Formula & Symmetry & System & Theory & Average volume per atom [Å³/atom] & experimental value \\
\hline
B19 TiAu & Pmma & -3% biaxial strain in the (100) plane & DFT (LDA) & 15.3 & unstrained TiAu (Pm-3m): volume = 17.23 Å³/atom (diffraction) \\
V₂NbCN₂ & Imm2 & - & DFT-PBEsol & 10.1 & - \\
Heusler Co₂FeSn & Fm3̄m & - & HSE12s & 14.3 & - \\
AlSiS & R3̄m & - & optB88-vdW & 22.1 & - \\